Q: What does r²SCAN give for the (111) surface of tetragonal AlFe5Si4 in #123 (spin-restricted)?
A: The surface energy per unit area is 2.5 J/m².

Experimentally, V3O5 (P2/c) has an ordered moment of 0.67 μB (for V, 1.5 K, neutron powder diffraction).
Q: What does r2SCAN+U give for low-temperature V3O5?
A: The maximum atomic magnetic moment μ_max is 1.53 Bohr magnetons, the μ_0M is 0.71 T and the min(E_non-FM) − E_FM is 9 meV per magnetic atom.

Q: What does r2SCAN+U give for monoclinic NbCrO4 in #12?
A: The thermal-conductivity-weighted median phonon mean free path Λ_50 at 300 K (Boltzmann transport, r2SCAN with Hubbard U) is 61.4 nm and the 4-phonon to total scattering rate ratio τ_4ph⁻¹/τ_tot⁻¹ for heat-carrying modes (phonon BTE, r2SCAN+U, 300 K) is 9.2 %.

Q: What does vdW-DF-cx give for rhombohedral SbSiTe3 in #148?
A: The magnetic moment is 0.0 μB per atom.

Task: estimate the r²SCAN result for the (110) surface of tetragonal ZnSb2O6 in #136.
Answer: surface energy per unit area 1.2 J/m²

In the lab, Ba2S3 (I41md) shows a density of 4.13 g/cm³ (single crystal, X-ray density, X-ray diffraction).
Task: estimate the HSEsol result for tetragonal Ba2S3 in #109.
Answer: calculated smallest valence-to-conduction band separation at the same k-point 2.53 eV, ρ 4.43 g/cc and formation energy ΔE_cp relative to the most competing phases 44 meV atom⁻¹

Q: What does r2SCAN+U give for cubic Cr4FeMgO8 in #216?
A: The cell volume per atom is 10 Å³ per atom.

Task: estimate the r²SCAN result for the (131) surface of orthorhombic Al5Co6Fe in #65.
Answer: surface energy per unit area 2.5 J/m²

Task: estimate the r²SCAN result for hexagonal BePd6Sb2 in #189.
Answer: bulk modulus B 151 GPa

Q: What does r2SCAN+rVV10 give for the (103) surface of Mg2SnGeP4 in I-4?
A: The surface energy per unit area is 1.0 J/m².

Q: What does r2SCAN+U give for monoclinic WCuO3F2 in #11?
A: The calculated E_gap is 2.8 eV.

Q: What does r²SCAN give for trigonal AlCo2Si2 in #164?
A: The upshift of the highest-wavenumber Raman line at 1% compressive linear strain is 21.2 cm⁻¹.